We ran r2SCAN on TiPdGe (titanium palladium germanide) in Pnma, orthorhombic and found that its volume is 15.5 Å³/atom. As measured, TiPdGe (P-62m) has a volume of 15.52 Å³/atom (293 K, diffraction).
When In5BP3Sb3 in P3m1, trigonal is calculated with MACE-MPA-0 (machine-learned potential), the volume is 28.7 Å³/atom.
When the V-Au compound V2Au in I4/mmm, tetragonal is calculated with r2SCAN, the volume is 14.6 Å³/atom.
We ran HSE06 on NiSn4 in P3121 and found that its volume is 22.7 Å³/atom.
When Hf2Mn3Ga in R-3m (at 5 GPa) is calculated with TM, the volume is 13.9 Å³/atom.
When NiPt3Si8 in Pm-3m is calculated with SCAN+rVV10, the volume is 15.0 Å³/atom.
We ran HSE06+D3 on C8H8Br4 in P21/c, monoclinic (+1.5% biaxial strain in the (001) plane) and found that its volume is 14.1 Å³/atom. In the lab, unstrained C8H8Br4 (P21/c) shows a volume of 13.40 Å³/atom (173 K, diffraction).
When Sc5SeS4 in Immm (-1.5% uniaxial strain along [100]) is calculated with HSEsol, the volume is 17.4 Å³/atom.
When the Zr-Pt-Ga compound ZrPt2Ga in P42/mmc, tetragonal is calculated with HSE06, the volume is 16.6 Å³/atom.
We ran PET-OMat-S (machine-learned potential) on Ba2Os2O7 (barium osmium oxide) in Fd-3m, cubic and found that its volume is 14.5 Å³/atom.
We ran SevenNet-0 (machine-learned potential) on UAs2 (uranium diarsenide) in Pnma, orthorhombic (+3.6% biaxial strain in the (100) plane) and found that its volume is 21.7 Å³/atom. In the lab, unstrained UAs2 (P4/nmm) shows a volume of 21.15 Å³/atom (diffraction).
When CaSnC2O6 in R-3 is calculated with PBEsol, the volume is 13.0 Å³/atom.
We ran r2SCAN on the Ti-Ir-Cu compound TiIr4Cu in F-43m, cubic and found that its volume is 15.5 Å³/atom.
We ran PET-OMat-S (machine-learned potential) on the Co-Au-Cu-In compound CoAuCu2In8 in I4/mmm, tetragonal and found that its volume is 21.9 Å³/atom.
When MnNiSn in P63/mmc is calculated with r2SCAN, the volume is 15.3 Å³/atom.
We ran PBEsol on NaLaTi2O6 (sodium lanthanum titanate) in P4/mmm, tetragonal (+2% biaxial strain in the (100) plane) and found that its volume is 11.9 Å³/atom.